First-principles data

With GGA-PBEsol, we obtain for hexagonal hafnium diboride (+0.8% uniaxial deformation along [0001]) (remark: without LO-TO splitting) a highest phonon wavenumber at q = 0 (without LO–TO splitting) of 831 1/cm.
With PET-OMAD-S (machine-learned potential), we obtain for tetragonal Sr2Cs2Cl3I3 [P-4m2, no. 115] (remark: without LO-TO splitting) a highest phonon wavenumber at q = 0 (without LO–TO splitting) of 260 1/cm.
Calculations on tetragonal ordered CdS0.5Te0.5 [P-4m2, no. 115] with LDA (remark: without LO-TO splitting) yield a highest phonon wavenumber at q = 0 (without LO–TO splitting) of 245 1/cm.
With GGA-PBEsol, we obtain for tetragonal B3P2As [I-4m2, no. 119] (+0.5% uniaxial deformation along [100]) (remark: without LO-TO splitting) a highest phonon wavenumber at q = 0 (without LO–TO splitting) of 780 1/cm.
With GGA-PBEsol, we obtain for rutile tin dioxide [P4_2/mnm, no. 136] (uniaxially strained by +1.5% along [100], zero transverse strain) (remark: without LO-TO splitting) a highest phonon wavenumber at q = 0 (without LO–TO splitting) of 718 1/cm. Experimentally, unstrained SnO2 (rutile, P42/mnm) has a highest zone-centre phonon of 779.2 cm⁻¹ (powder, Raman).
With r²SCAN, we obtain for cubic SnZnAc2 [Fm-3m, no. 225] (remark: without LO-TO splitting) a highest phonon wavenumber at q = 0 (without LO–TO splitting) of 110 1/cm.
Calculations on monoclinic LuYSi2O7 [C2, no. 5] with MACE-MPA-0+D3(BJ) (machine-learned potential) (remark: without LO-TO splitting) yield a highest phonon wavenumber at q = 0 (without LO–TO splitting) of 1051 1/cm.
Calculations on monoclinic NbTaAl2O8 [Cm, no. 8] with PET-OMat-S (machine-learned potential) (remark: without LO-TO splitting) yield a highest phonon wavenumber at q = 0 (without LO–TO splitting) of 919 1/cm.
With r²SCAN, we obtain for rock-salt calcium telluride [Fm-3m, no. 225] (+2% uniaxial deformation along [001]) (remark: without LO-TO splitting) a highest phonon wavenumber at q = 0 (without LO–TO splitting) of 163 1/cm.
With PET-OMat-S (machine-learned potential), we obtain for zinc-blende CdS [F-43m] (remark: without LO-TO splitting) a highest phonon wavenumber at q = 0 (without LO–TO splitting) of 217 1/cm. Measurements on CdS (F-43m) find a highest zone-centre phonon of 246 cm⁻¹ (film, 4.1 nm, 100 K, in situ resonant Raman).
Calculations on IrAg [Cmmm] with SevenNet-l3i5 (machine-learned potential) (remark: without LO-TO splitting) yield a highest phonon wavenumber at q = 0 (without LO–TO splitting) of 170 1/cm.
With MACE-MPA-0 (machine-learned potential), we obtain for tetragonal NbGaPb2O6 [P4/mmm, no. 123] (remark: without LO-TO splitting) a highest phonon wavenumber at q = 0 (without LO–TO splitting) of 672 1/cm.